First-principles data

GGA-PBE predicts that InGaTeSe in P2/m has a volume per atom of 27 Å3/atom. MACE-MPA-0 (machine-learned potential) predicts that MgCd₂Zn₃O₆ in P31m has a volume per atom of 14 Å3/atom. PET-OMAD-S (machine-learned potential) predicts that MoSi2-type AlAu₂ has a volume per atom of 16 Å3/atom. MACE-MPA-0 (machine-learned potential) gives CdZnO2 in P3m1 a volume per atom of 15 Å3/atom. MACE-MPA-0 (machine-learned potential) gives Ca₂NH (calcium nitride hydride) in P3̄m1 a volume per atom of 17 Å3/atom. In the lab, Ca2NH (Fd-3m) shows a volume of 16.28 Å³/atom (293 K, diffraction). PET-MAD-S 1.6 (machine-learned potential) gives InBNP in P3m1 a volume per atom of 14 Å3/atom. revPBE gives KNaTaNbO₆ in Pmmm a volume per atom of 13 Å3/atom. LDA predicts that Cd₄STe₂Se in Pmm2 has a volume per atom of 29 Å3/atom. MACE-MPA-0+D3(BJ) (machine-learned potential) gives WMoS4 in C2/m a volume per atom of 18 Å3/atom. Stillinger-Weber (force field) gives Cd₃SSe₂ in Imm2 a volume per atom of 27 Å3/atom. MACE-MPA-0+D3(BJ) (machine-learned potential) predicts that Al3GaO6 in Cm has a volume per atom of 10 Å3/atom. PET-OMat-S (machine-learned potential) gives Al2In4As5P in P1 a volume per atom of 27 Å3/atom. MS2 predicts that RbNaBeF₄ in P6₃ has a volume per atom of 16 Å3/atom. PET-OMAD-S (machine-learned potential) predicts that Re2B in I4/mcm has a volume per atom of 11 Å3/atom. GGA-PBEsol predicts that CaMnFeAs₂ in I4̄m2 has a volume per atom of 17 Å3/atom. GGA-PBE gives PtAs₂ (platinum diarsenide) in P3̄m1 a volume per atom of 19 Å3/atom. In experiments on PtAs2 (Pa-3), the volume is 17.71 Å³/atom (diffraction). PET-OMat-S (machine-learned potential) gives Zr₁₀CuAuSn₆ in P3̄1m a volume per atom of 22 Å3/atom. Stillinger-Weber (force field) predicts that Cd₅S₄Te in I4̄m2 has a volume per atom of 26 Å3/atom. MACE-MPA-0 (machine-learned potential) predicts that ZnCd₃O₄ in Pm3̄m has a volume per atom of 13 Å3/atom. PBE+D3(BJ) gives ZrSnS₂Se₂ in Pm a volume per atom of 24 Å3/atom. GGA-PBEsol gives Au₂Cu₂In₃Sn in P3m1 a volume per atom of 20 Å3/atom. MACE-MPA-0 (machine-learned potential) predicts that WMoP₂As₂ in P1 has a volume per atom of 16 Å3/atom. MACE-MPA-0+D3(BJ) (machine-learned potential) predicts that Ba₆SnSiO₁₀ in I4̄2m has a volume per atom of 18 Å3/atom. PET-OMAD-S (machine-learned potential) predicts that BaGa₅ in P6/mmm has a volume per atom of 22 Å3/atom. PET-OMat-S+D3(BJ) (machine-learned potential) predicts that MgSb2O6 in P42/mnm has a volume per atom of 11 Å3/atom. In experiments on it, the volume is 10.97 Å³/atom (diffraction). GGA-PBEsol predicts that ScCd₃ in P6₃/mmc has a volume per atom of 20 Å3/atom. As measured, it has a volume of 21.05 Å³/atom (diffraction). GGA-PBE predicts that Ba3ZnP2S in P4/mmm has a volume per atom of 34 Å3/atom. GGA-PBEsol gives K4ICl3 in Pm-3m a volume per atom of 34 Å3/atom. MACE-MPA-0 (machine-learned potential) predicts that Hf₂GeSiO₈ in I4̄m2 has a volume per atom of 11 Å3/atom. GGA-PBEsol predicts that NbV₂As in Ama2 has a volume per atom of 14 Å3/atom. r²SCAN gives Zn₃STe₂ in P3m1 a volume per atom of 25 Å3/atom. GGA-PBE gives CoFe in P2₁/m a volume per atom of 11 Å3/atom. Measurements on CoFe (Pm-3m) find a volume of 11.66 Å³/atom (diffraction).